Simulation summary

When C8Rb [P6/mmm] ((0001)-plane biaxial strain: +1%) is calculated with PBE, the cell volume per atom is 14.0 Å3/atom. When S4TeZn5 [I-4m2] is calculated with Stillinger-Weber (force field), the cell volume per atom is 21.7 Å3/atom. We ran r²SCAN on O6Sn2TaTi [Pmm2] ((001)-plane biaxial strain: +2%) and found that its cell volume per atom is 13.3 Å3/atom. Experiment gives unstrained H2Ti (I4/mmm) a volume of 7.25 Å³/atom (diffraction). When tetragonal H2Ti ((001)-plane biaxial strain: -1.6%) is calculated with vdW-DF2, the cell volume per atom is 7.7 Å3/atom.